Computed values

Crystal & Symmetry & System & measured & Method & Remark & Result \\
\hline
α-NbO₂(1 0 0) surface & - & - & - & DFT (r2SCAN) & - & surface energy γ 1.03 J/m^2 \\
ZnY₂BaO₅ & Pnma, #62 & - & - & hybrid DFT (HSE06) & - & calculated E_g^dir 4.72 eV \\
HfLi₂As₂ & P3̄m1, #164 & - & - & G0W0 from r2SCAN & - & τ_e at 2 eV (G₀W₀) 7.3 fs; electron inelastic mean free path λ at 2 eV in the G0W0 approximation 2.7 nm; electron inelastic mean free path λ at 5 eV in the G0W0 approximation 1.68 nm; G0W0 hole lifetime at 2 eV 8.3 fs; G0W0 hole inelastic mean free path at 2 eV 4.2 nm \\
CuSiON & Cmce & - & - & Boltzmann equation in the hybrid HSE06 & - & wave-like tunneling fraction of κ_L at 300 K from the Boltzmann transport equation with HSE06 1.42 %; ratio of largest to smallest principal lattice thermal conductivity at 300 K from the phonon Boltzmann equation at the HSE06 level 1.54; lattice thermal conductivity along the least conductive direction at 300 K (BTE, HSE06) 25.02 W/m-K; average fractional linewidth Γ/ω at T = 300 K from the HSE06 phonon BTE 0.72 %; κ_l,avg (HSE06, T = 300 K) 33.4 W/m-K \\
KCuScTe3 & Cmcm & - & - & Boltzmann equation in r2SCAN & - & off-diagonal fraction κ_OD/κ_L at 300 K (BTE, r2SCAN) 10.21 %; r2SCAN BTE mode-averaged phonon linewidth normalized by frequency at 300 K 3.42 % \\
Zr3SiO8 & P-43m & - & - & Boltzmann equation in r2SCAN & - & off-diagonal fraction κ_OD/κ_L at 300 K (BTE, r2SCAN) 6.38 %; κ_ph anisotropy ratio (max/min, 300 K, r2SCAN-BTE) 1.00; lowest directional κ_L at 300 K (r2SCAN) 7.43 W/m-K; r2SCAN BTE mode-averaged phonon linewidth normalized by frequency at 300 K 1.68 %; BTE-calculated mean phonon thermal conductivity κ_ph at 300 K using the r²SCAN functional 7.43 W/m-K \\
AlInLi₂Te₄ & I4̄, #82 & - & - & DFT (r2SCAN) & - & r2SCAN-BTE κ_l ∥ a at 300 K 4.41 W/m-K; lattice thermal conductivity along the b axis at 300 K (BTE, r2SCAN) 4.41 W/m-K; lattice thermal conductivity along [001] at 300 K obtained by solving the BTE with r2SCAN force constants 6.12 W/m-K; phonon mean free path at which the normalized cumulative κ_L reaches 0.5 (BTE with r2SCAN, T = 300 K) 118.3 nm; average lattice thermal conductivity κ_L at 300 K without isotope scattering (Boltzmann transport equation, r2SCAN) 5.10 W/m-K; fractional four-phonon contribution to the inverse lifetime of heat-carrying phonons at 300 K from Boltzmann transport theory at the r2SCAN level 15.8 % \\
Ba3GeO5 & I4/mcm & - & - & r2SCAN0 & - & calculated band gap E_g 5.80 eV \\
Ta₂YN₄(1 0 1) surface & Pnma, #62 & - & - & DFT (r2SCAN) & - & surface energy γ 1.74 J/m^2 \\
PbSn3Se4 & Pm & - & - & r2SCAN with spin-orbit coupling & - & r²SCAN spin-splitting energy ΔE at the VBM 42 meV; CBM spin splitting (r2SCAN) 212 meV; valence-band-edge valley splitting calculated with r²SCAN 0.000 meV \\
SnHgCu₂Te₄ & I4̄2m, #121 & - & - & DFT (r2SCAN) & - & daylight transmittance at a film thickness of 200 nm 0.00 %; plasmonic quality factor −ε_1/ε_2 at 555 nm 0.00; spectral reflectance at 555 nm 33 %; variation of reflectance R with polarisation at 555 nm 3 points \\
Cu2VO3(AsO4) & Cm & - & - & r2SCAN+U with independent particles and r2SCAN+U's gap, at long wavelengths & - & long-wavelength birefringence in the independent-particle approximation 0.186; static refractive index in the independent-particle approximation 2.15 \\
CoMo₄Zr₉ & P6₃/mmc, #194 & - & - & DFT (r2SCAN) & - & total magnetic moment per atom 0.00 Bohr magnetons per atom \\
InNi₆Ta & P6₃/mmc, #194 & - & - & DFT (r2SCAN) & - & width of the hyperbolic energy window 0.00 eV; C* value in CIELAB colour space 2; L* colour parameter 82; red–green coordinate a* 2; b* (yellowness/blueness) 0.0; lowest of the three principal plasma energies 2.04 eV \\
Al₆Sr₄O₁₂Se & I4̄3m, #217 & - & - & DFT (r2SCAN) & - & shear modulus G 35 GPa; Young's modulus E 92 GPa \\
CrYB₄ & Pbam, #55 & no spin & - & DFT (r2SCAN) & - & formation enthalpy -0.66 eV per atom \\
SrGa2P2 & R-3m & - & - & hybrid DFT (HSE06) & - & calculated band gap E_g 0.61 eV \\
SnHf₃O₈ & P2, #3 & - & - & hybrid DFT (HSE06) & without LO-TO splitting & maximum zone-center phonon frequency (no LO-TO splitting) 778 cm-1 \\
Ho2Pt8B & Amm2 & - & - & DFT (r2SCAN) & - & formation enthalpy -0.82 eV per atom \\
Mo₂Zn₃O₉ & P2₁/m, #11 & - & volume = 14.68 Å³/atom (diffraction) & DFT (r2SCAN) & - & cell volume per atom 14.6 Å3/atom \\
MoTe₂ & P6₃/mmc, #194 & - & thermal conductivity = 19 W/(m K) (single crystal, in the basal plane, 300 K, beam-offset TDTR), thermal conductivity = 2.5 W/(m K) (single crystal, along c, 300 K, TDTR) & r2SCAN+rVV10 & - & r2SCAN-BTE κ_l ∥ a at 300 K 26.17 W/m-K; lattice thermal conductivity along the b axis at 300 K (BTE, r2SCAN) 26.17 W/m-K; lattice thermal conductivity along [001] at 300 K obtained by solving the BTE with r2SCAN force constants 2.42 W/m-K; phonon mean free path at which the normalized cumulative κ_L reaches 0.5 (BTE with r2SCAN, T = 300 K) 99.4 nm; average lattice thermal conductivity κ_L at 300 K without isotope scattering (Boltzmann transport equation, r2SCAN) 19.52 W/m-K; fractional four-phonon contribution to the inverse lifetime of heat-carrying phonons at 300 K from Boltzmann transport theory at the r2SCAN level 3.0 % \\
CrMn₂Pb₂O₉ & P1̄, #2 & - & - & r2SCAN+U & the magnetic order is undecided & largest atom-resolved magnetic moment 2.60 μB; μ_0M 0.38 T; E(lowest non-FM order) − E(FM) 0.0 meV per magnetic atom \\
Na2CuF4 & P21/c & - & - & Boltzmann equation in r2SCAN+U & - & relative contribution of phonon coherences to the lattice thermal conductivity at 300 K (BTE, r2SCAN+U) 21.62 %; r2SCAN+U BTE mode-averaged phonon linewidth normalized by frequency at 300 K 5.29 % \\
SiSe & Pnma & temperature: 300, mass of: Si, mass: 72.6 & - & Boltzmann equation in r2SCAN+D4, with Si's mass set to 72.6 & - & off-diagonal share of the phonon thermal conductivity at 300 K from r2SCAN Boltzmann transport with one atomic species assigned a different mass 3.00 %; Γ_4ph/Γ_total of heat-carrying phonons at 300 K (r2SCAN, BTE, mass of one element changed) 21.0 %; phonon mean free path at 50% cumulative lattice thermal conductivity at 300 K (BTE, r2SCAN, one element's mass changed) 8.8 nm; a-axis lattice thermal conductivity κ_lat at 300 K with mass substitution on one element (r2SCAN, phonon BTE) 0.74 W/m-K; b-direction κ_ph at 300 K from the Peierls–Boltzmann equation at the r²SCAN level, with one element assigned a different atomic mass 5.32 W/m-K; phonon thermal conductivity in the c direction at 300 K from the BTE with r2SCAN force constants and one element assigned a different mass 1.78 W/m-K \\